Simulation summary

compound	space group	case	method	remark	calculated direct band gap [eV]	experiment
hafnium germanate (HfGeO4)	Cmmm, no. 65	(100) surface, 9.7 Å slab	PBEsol	-	0.518	-
Pd1 S1 Se1	Pca2_1, no. 29	(100) surface, 8.5 Å slab	HSE03	doubtful: the gap is so narrow that the bands may be crossed or inverted	0.236	bulk Pd1 S1 Se1 (alloy, Pbca): band gap = 0.65 eV
β-YPS	-	-	PBEsol	-	4.740	-
ScInN2	P4/mmm	(110) surface, 11.4 Å film	PBEsol	doubtful: the gap is so narrow that the bands may be crossed or inverted	0.617	-
Cd3 S1 Se1 Te1	Imm2, no. 44	(010) surface, 8.9 Å slab	HSE06@PBE	-	1.821	-
Al1 B3 N4	P3m1, no. 156	(11-20) surface, 6.8 Å slab	HSE06	-	3.434	-
A-type yttrium sesquioxide	P-3m1, no. 164	(0001) surface, 17.7 Å slab	PBEsol	-	4.259	bulk Y2O3 (Ia-3): band gap = 5.6 eV (approximate)
monoclinic hafnium(IV) oxide	P2_1/c, no. 14	(010) surface, 5.2 Å slab	HSE06@PBE	-	3.431	bulk HfO2 (monoclinic, P21/c): smallest direct gap = 5.61 eV (powder, 300 K, diffuse reflectance)
3R-molybdenum(IV) telluride	-	-	HSE06@PBE	-	1.591	MoTe2 (P63/mmc): smallest direct gap = 1.06 eV (roughly, as the A exciton's energy, at an unstated temperature, by spectroscopic ellipsometry, on exfoliated multilayer flakes)
GeSb2Te4	R3m	sheet, 1 layer	rev-vdW-DF2	-	0.562	-
Na1 P1 Sn1	P6_3mc, no. 186	(11-20) surface, 3.9 Å slab	PBE0@PBE	-	2.100	-
ordered Sn0.5Ge0.5S0.25Se0.75	Pm, no. 6	two-dimensional structure, thickness of 2 layers	rev-vdW-DF2	doubtful: the gap is so narrow that the bands may be crossed or inverted	0.341	-
titanium(IV) oxide (TiO2)	-	(001)-oriented film, ~9 Å thick, outermost O replaced by Se	r²SCAN	-	2.126	-
Ge2 S5 Sb2	P-3m1, no. 164	-	HSE06@PBE	-	0.702	-
Cl1 F1 O1 Pb2	Cmme, no. 67	(110) surface, 10.6 Å slab	PBEsol	-	2.666	-
HfTiO4	C2/m	-	PBE	-	3.397	-